DFT results

[PBEsol] Hf3ZrSe8, atomically thin sheet: average electron effective mass = 0.32 m0
[PET-OMat-S+D3(BJ) (machine-learned potential)] WMoO4 (P-6m2), under biaxial strain of -1% in the (0001) plane (remark: without LO-TO splitting): highest phonon wavenumber at q = 0 (without LO–TO splitting) = 733 cm^-1
[PBE] Ti12BCSi4 (P-62m), under biaxial strain of +1.6% in the (0001) plane: DOS within ~0.4 eV of EF = 0.638 states/eV per atom, strain-induced change in total energy = 6.721 meV/atom, mean in-plane normal stress in the tension-positive convention = 4.559 GPa
[LDA] Ni3Au4 (Cm), magnetic ordering: ferromagnetic: DOS within ~0.4 eV of EF = 1.195 states/eV per atom, spin polarization near the Fermi level = -31.77 %, maximum site-projected spin moment = 0.435 Bohr magnetons
[HSE06@PBE] TaNbO5 (I4mm): theoretical energy band gap = 3.15 eV
[PBE] TaWC (C2/m), -2.4% biaxial strain in the (001) plane: lattice parameter a = 10.70 Å, cell length b = 3.017 Å, cell parameter along the c axis = 5.392 Å, volumetric mass density = 16.24 g/cm3, average nearest-neighbour interatomic distance = 2.118 Å, smallest first-neighbour distance of tungsten = 2.104 Å
[PBEsol] NbVO5 (Cm), at 16 GPa: lattice parameter a = 12.02 Å, cell length b = 3.606 Å, cell parameter along the c axis = 3.817 Å, volumetric mass density = 4.494 g/cm3, average nearest-neighbour interatomic distance = 1.751 Å, smallest first-neighbour distance of oxygen = 1.606 Å
[PBE] CsAuCuCl3 (Ama2), uniaxial strain ε = -0.8% along [100]: theoretical energy band gap = 1.10 eV
[EAM (force field)] Fe2CoPt (Cmcm): mean atomic volume = 11.6 Å3/atom
[PBEsol] RuCuAl12 (Amm2), at 10 GPa: longest Ru–neighbour distance in the first coordination sphere = 2.587 Å, dilatation ΔV/V = -7.980 %
[PBEsol+D3] MgO (magnesium monoxide), uniaxial strain ε = +1% along [111]: average electron effective mass = 0.33 m0
[LDA] CrTi2HfN4 (P2/m), +0.8% biaxial strain in the (001) plane: theoretical energy band gap = 0.00 eV
[PBE+D3(BJ)] WMo3S8 (Imm2), (010) plane strained biaxially by +3%, remaining dimensions unchanged: average nearest-neighbour interatomic distance = 2.422 Å, smallest first-neighbour distance of molybdenum = 2.422 Å, longest Mo–neighbour distance in the first coordination sphere = 2.431 Å
[GFN1-xTB (tight binding)] HfTi3O8 (C2/m), uniaxial strain ε = -1.6% along [001]: mh* (harmonic average over directions) = 0.793 m0, strain-induced change in total energy = 0.968 meV/atom, uniaxial stress σ (positive in tension) = -1.941 GPa
[PET-OMAD-S (machine-learned potential)] HfMoN2 (P-6m2), under biaxial strain of -1.5% in the (0001) plane: lowest optical phonon frequency at Γ (imaginary shown as negative) = 109.3 cm^-1
[PBE] Ge2SSe (P2_1/m), uniaxial strain ε = -1.6% along [100]: average electron effective mass = 0.24 m0
[r2SCAN] Hf3ZrO8 (P-42m): lattice parameter a = 5.067 Å, cell parameter along the c axis = 5.210 Å, volumetric mass density = 9.369 g/cm3, average nearest-neighbour interatomic distance = 2.059 Å, smallest first-neighbour distance of zirconium = 2.076 Å, longest Zr–neighbour distance in the first coordination sphere = 2.076 Å
[MS2] La2TiVO6 (Fm-3m): net magnetic moment μ = 0.24 Bohr magnetons per atom
[PBEsol] alpha-trisilicon tetranitride (P31c), uniaxial strain ε = -0.5% along [11-20]: strain-induced change in total energy = 0.292 meV/atom, uniaxial stress σ (positive in tension) = -1.671 GPa
[PBEsol] TiSi5C6 (P3m1): mean atomic volume = 10.8 Å3/atom
[r2SCAN] In4B4As3Sb5 (Pmm2), uniaxial strain ε = -1.5% along [100]: lattice parameter a = 3.908 Å, cell length b = 4.003 Å, cell parameter along the c axis = 24.22 Å, volumetric mass density = 5.856 g/cm3, average nearest-neighbour interatomic distance = 2.386 Å, smallest first-neighbour distance of antimony = 2.332 Å
[PET-OMAD-S (machine-learned potential)] TiWN (Cm), under biaxial strain of -2.25% in the (001) plane: mean atomic volume = 11.6 Å3/atom
[LDA] FePtNi6 (P4/mmm), shear strain of +1.12% between the [100] and [001] directions: DOS within ~0.2 eV of EF = 1.345 states/eV per atom, spin polarization near the Fermi level = -53.41 %, maximum site-projected spin moment = 2.702 Bohr magnetons
[PBE+U] Rb2Cr4O7 (Cm): maximum site-projected spin moment = 3.070 Bohr magnetons
[PBEsol] hcp K (P63/mmc) (remark: doubtful): mean atomic volume = 71.1 Å3/atom; vs lab value: K (Im-3m): volume 75.62 Å³/atom (diffraction)
[LDA] hexagonal Ni2In (P63/mmc): enthalpy of formation = -0.04 eV atom⁻¹
[PBE] HfW3S4O4 (Cmmm), (001) plane strained biaxially by +1.5%, remaining dimensions unchanged: average nearest-neighbour interatomic distance = 2.192 Å, smallest first-neighbour distance of sulfur = 2.415 Å, longest S–neighbour distance in the first coordination sphere = 2.491 Å
[PBE] Cd2SeTe (Pmc2_1): enthalpy of formation = -0.50 eV atom⁻¹
[HSE06@PBE] trigonal trimagnesium diarsenide, under biaxial strain of -2% in the (10-10) plane: theoretical energy band gap = 1.33 eV; vs lab value: unstrained Mg3As2 (cubic, Ia-3): band gap 2.6 eV
[PBEsol] LaZn2SnAs (P4/nmm): DOS within ~0.2 eV of EF = 0.348 states/eV per atom
[PBEsol] La4Mn3FeSi4 (Pmm2), under biaxial strain of -1.5% in the (001) plane: net magnetic moment μ = 0.46 Bohr magnetons per atom
[r2SCAN] TaNbAl10 (P312), under biaxial strain of +0.75% in the (0001) plane (remark: doubtful): DOS within ~0.4 eV of EF = 0.447 states/eV per atom